Calculated properties

crystal & space group & system & functional & volume [Å³/atom] & expt. \\
\hline
cubic barium titanate & Pm-3m, cubic & uniaxial strain ε = -2.4% along [110] & SevenNet-l3i5 (machine-learned potential) & 13.0 & unstrained BaTiO3 (Pm-3m): volume = 12.86 Å³/atom (diffraction) \\